Q: What does DFT-r2SCAN give for ZrSr6O8 (space group Fm-3m) (uniaxial strain ∥ [111]: +4.5%, transverse dimensions constant)?
A: The strain energy Es is 17.84 meV per atom and the uniaxial stress (tension positive) is 7.136 GPa.

Q: What does AM05 give for MoTa2N3 (space group R32) (uniaxial [0001] strain of +2%)?
A: The electronic density of states near the Fermi level (within about 0.2 eV) is 0.398 states/eV per atom.

Task: estimate the HISS result for ordered Ta0.25Nb0.75B (space group Cm).
Answer: electronic density of states near the Fermi level (within about 0.2 eV) 0.201 states/eV per atom

Q: What does DFT-r2SCAN give for Cu2NaTlSe2 (space group P-3m1) (at the lattice parameters of KNaCu2Se2)?
A: The calculated Eg (direct) is 0.475 eV.

Task: estimate the DFT-HSE06 result for WVGe2Si2 (space group P4mm).
Answer: calculated energy band gap 0.00 eV

Task: estimate the N12 result for PdBaTe (space group I4_1md).
Answer: harmonic mean of the directional hole effective masses 0.481 mₑ

Q: What does DFT-r2SCAN give for Al4CuPtRu2 (space group C222)?
A: The average volume per atom is 13.6 Å3/atom.

Q: What does DFT-HSE06 give for Li2CO3 (space group P6_3/mcm)?
A: The calculated Eg (direct) is 6.345 eV.
In the lab, Li2CO3 (C2/c) shows an optical gap of 7.5 eV (roughly, between 7.1 and 7.6 eV by the onset's assumed shape, at 295 K, by reflection electron energy loss spectroscopy).

Task: estimate the optB86b-vdW result for ordered Mo0.75W0.25O3 (space group Cm) (at 2 gigapascals).
Answer: calculated energy band gap 1.21 eV

Task: estimate the PET-OMat-S (machine-learned potential) result for Al2Au2TiZr (space group C2/m).
Answer: highest Gamma-point phonon wavenumber of the calculated cell 325.9 cm⁻¹

Q: What does PBEsol+SOC give for MgPtCuPb (space group F-43m)?
A: The enthalpy of formation is -0.12 eV/atom.

Q: What does DFT-r2SCAN give for ZnSrO2 (space group Pnma) (remark: without LO-TO splitting)?
A: The highest-frequency Γ mode without LO–TO splitting is 652 cm⁻¹.

Task: estimate the MS-PBEl result for ordered Zn0.25Hg0.75Te (space group R3m) (remark: doubtful: it includes the strain energy of another functional's geometry).
Answer: enthalpy of formation -0.26 eV/atom

Q: What does HSE06+D3(BJ) give for GaOCl (space group Pmmn)?
A: The average volume per atom is 15.7 Å3/atom.

Task: estimate the HSE06+D3 result for GaBNAs (space group P-6m2) (-3% isotropic strain within the (0001) plane).
Answer: calculated energy band gap 0.47 eV

Q: What does DFT-r2SCAN give for Au4SnSb (space group P4mm) (remark: doubtful: it relaxed to a cell whose proportions differ from the given one's by over 8%)?
A: The average volume per atom is 20.9 Å3/atom.